DyTiGe (P4/nmm): calculated and measured properties

### Volume
| source | value | notes |
|---|---|---|
| GGA-PBE | 21.07 Å³/atom | calculated |
| r²SCAN | 20.92 Å³/atom | calculated |
| expt. | 20.63 Å³/atom | diffraction |